DFT results

CoPtGeSi (Pm) | r2SCAN meta-GGA | atomic volume: 14.0 A^3/atom
PbTiO2Se (P4/mmm) | vdW-DF-cx | atomic volume: 16.4 A^3/atom
TiS2 (Fm-3m), P = 4 GPa | GGA-PBEsol | atomic volume: 16.7 A^3/atom [measured: TiS2 (C2/m) at ambient pressure: volume = 39.12 Å³/atom (diffraction)]
Ti2N2S (Cmc21), P = 2 GPa | DFT-LDA | atomic volume: 16.0 A^3/atom
YHf2Zr (P-6m2), at 1.5 GPa | GGA-PBEsol | atomic volume: 23.1 A^3/atom
ordered Ga0.8Al0.2As (Cm), +2% uniaxial strain parallel to [010] | PET-MAD-S 1.6+D3(BJ) (machine-learned potential) | atomic volume: 22.7 A^3/atom
2H-SiC, +0.5% equibiaxial strain in (0001) | GFN1-xTB (tight binding) | atomic volume: 11.4 A^3/atom [measured: unstrained SiC (P63mc): volume = 10.34 Å³/atom (diffraction)]
Mg3CdZn2O6 (P3m1), P = 5 GPa | GGA-PBEsol | atomic volume: 9.8 A^3/atom
Bi2Ga2AlN5 (I-4m2) | GGA-PBEsol | atomic volume: 14.3 A^3/atom
Zn2SSe (P-4m2), -1% biaxial strain in the (001) plane | CHGNet 0.3.0 (machine-learned potential) | atomic volume: 21.6 A^3/atom
AlB3N2P2 (Pmm2) | GFN1-xTB (tight binding) | atomic volume: 14.4 A^3/atom
In2AlN3 (P3m1) | GGA-PBEsol | atomic volume: 13.8 A^3/atom
CoNi2Al (R3m) | EAM (force field) (remark: doubtful: it relaxed to a cell whose proportions differ from the given one's by over 8%) | atomic volume: 12.1 A^3/atom
1T-TaS2 | PBE+D3(BJ) | atomic volume: 18.5 A^3/atom [measured: TaS2 (Fmm2): volume = 35.06 Å³/atom (diffraction)]
ordered Nb0.5Ta0.5C (P4/mmm) | optB88-vdW | atomic volume: 11.3 A^3/atom
Bi2O3 (R-3c) | SevenNet-0 (machine-learned potential) | atomic volume: 16.7 A^3/atom [measured: Bi2O3 (P-421c): volume = 16.91 Å³/atom (diffraction)]